Computed values

At the HSE06@PBE level, the ordered Ga0.5Al0.5P(010) surface (Pmc2_1) (slab thickness = 6.7 Å) shows an ionization potential (IP) of 6.0 eV.
At the optB88-vdW level, the (11-20) surface of Ga2NP (R3m) (3.6 Å film) shows an ionization potential (IP) of 5.9 eV.
According to DFT (PBE), the zinc selenide(110) surface (slab thickness = 10.0 Å) has an ionization potential (IP) of 5.7 eV. Experiment gives it an ionisation energy of 6.82 eV ((110) face).
At the WC level, the (100) surface of In2AlSb3 (I-4m2) (6.8 Å film) shows an ionization potential (IP) of 4.6 eV.
According to DFT (PBE), the hexagonal cadmium telluride(10-10) surface (slab thickness = 16.1 Å) has an ionization potential (IP) of 5.3 eV. As measured, CdTe (F-43m) has an ionisation energy of 5.8 eV.
According to DFT (PBE), the AlGaInN3(11-20) surface (P3m1) (slab thickness = 4.9 Å) has an ionization potential (IP) of 5.1 eV.
At the PBEsol+D3(BJ) level, a two-dimensional crystal of Sn2SiGeSe4S4 shows an ionization potential (IP) of 6.0 eV.
At the WC level, a V_Te^{0} center (next to 2 Bi and 1 Sb) in a sheet of Bi2Sb2SeTe5 (20-atom simulation cell) (remark: doubtful) shows an ionization potential (IP) of 4.8 eV.
At the DFT (PBE) level, the (11-20) surface of ZnSiN2 (R3m) (7.7 Å film) shows an ionization potential (IP) of 5.5 eV.
According to DFT (PBEsol), the In2NP(11-20) surface (P3m1) (slab thickness = 9.7 Å) has an ionization potential (IP) of 5.1 eV.
According to DFT (PBEsol), the B1 sodium bromide(110) surface (slab thickness = 6.3 Å) has an ionization potential (IP) of 5.8 eV.
At the PBEsol+D3(BJ) level, the BeLiAs(001) surface (P4/nmm) (slab thickness = 6.1 Å) shows an ionization potential (IP) of 3.2 eV.
According to hybrid DFT (HSE06), a film with its surfaces parallel to the (001) planes of silica (ca. 8 Å thick, outermost silicon exchanged for tin) has an ionization potential (IP) of 5.8 eV.
According to PBE+D3(BJ), a sheet of Sn2PtS2Se4 (Cm) (2 layers) (remark: doubtful) has an ionization potential (IP) of 5.6 eV.
At the BLYP+D3(BJ) level, the alumina(11-20) surface (R-3) (slab thickness = 9.6 Å) shows an ionization potential (IP) of 7.1 eV.
At the DFT-LDA level, the tetragonal silicon disulfide(110) surface (slab thickness = 13.3 Å) shows an ionization potential (IP) of 6.8 eV.
According to DFT (PBE), the (010) surface of brookite TiO2 (Pbca) (13.9 Å film) has an ionization potential (IP) of 7.7 eV. When TiO2 (anatase, I41/amd) is measured, the ionisation energy is 7.3 eV (valence band maximum relative to vacuum).
According to r2SCAN+D3(BJ), a sheet of As2Te3 (C2/m) (2 layers) has an ionization potential (IP) of 4.9 eV.
According to revTPSS, the tetragonal zirconia(100) surface (slab thickness = 16.3 Å) has an ionization potential (IP) of 5.6 eV.
According to PBE+D3(BJ), the (110) surface of Rb4HCl3 (P4/mmm) (9.7 Å film) has an ionization potential (IP) of 3.9 eV.
According to rev-vdW-DF2, a two-dimensional crystal of boron nitride (P-6m2) (1-layer slab) has an ionization potential (IP) of 6.0 eV.
According to HSE06@PBE, a two-dimensional crystal of InSb3Se2STe3 (remark: doubtful) has an ionization potential (IP) of 5.6 eV.
At the HSE06@PBE level, a film with its surfaces parallel to the (001) planes of magnesium telluride (thickness t ≈ 12 Å) shows an ionization potential (IP) of 5.4 eV.
At the DFT (PBE) level, a two-dimensional crystal of indium(I) chloride shows an ionization potential (IP) of 5.2 eV.